Computed values

We ran r2SCAN+rVV10 on C14H18Cl2N2Pd (P-1) and found that its cell volume per atom is 9.7 Å3/atom. In experiments on C14H18Cl2N2Pd (P-1), the volume is 10.57 Å³/atom (296 K, diffraction).
When TaNbCrRu (P4mm) is calculated with r²SCAN, the cell volume per atom is 15.2 Å3/atom.
We ran r²SCAN on Hf2AlSn3 (Amm2) and found that its cell volume per atom is 21.3 Å3/atom.
We ran r²SCAN on CaAgGa6 (P4/mmm) and found that its cell volume per atom is 19.7 Å3/atom.
When La5InAl2 (I4/mcm) is calculated with r²SCAN, the cell volume per atom is 32.1 Å3/atom.
We ran r2SCAN+rVV10 on Cs2CdSnBr6 (Fm-3m) and found that its cell volume per atom is 35.8 Å3/atom.
We ran r2SCAN+U+rVV10 on PbCdMnCl6 (P-31c) and found that its cell volume per atom is 26.1 Å3/atom.
We ran r²SCAN on TaMn2Pt9 (P4/mmm) and found that its cell volume per atom is 15.2 Å3/atom.
When Sr2MnPt3Si4 (P-4m2) is calculated with r²SCAN, the cell volume per atom is 18.4 Å3/atom.
We ran r2SCAN+rVV10 on K4Ce3S8 (R-3m) and found that its cell volume per atom is 30.8 Å3/atom.
When Y4RuAg3 (P4/mmm) is calculated with r²SCAN, the cell volume per atom is 22.7 Å3/atom.
When C12H14N4O6Zn (P-1) is calculated with r2SCAN+rVV10, the cell volume per atom is 9.2 Å3/atom. In the lab, C12H14N4O6Zn (P-1) shows a volume of 9.92 Å³/atom (293 K, diffraction).
When LiUI6 (C2) is calculated with r2SCAN+rVV10, the cell volume per atom is 39.6 Å3/atom.
When Rb5P4 (C2/m) is calculated with r2SCAN+rVV10, the cell volume per atom is 31.3 Å3/atom.
We ran r²SCAN on CaZn3Ge2 (C2/m) and found that its cell volume per atom is 18.6 Å3/atom.
We ran r²SCAN on RaAu2O4 (I41/a) and found that its cell volume per atom is 16.1 Å3/atom.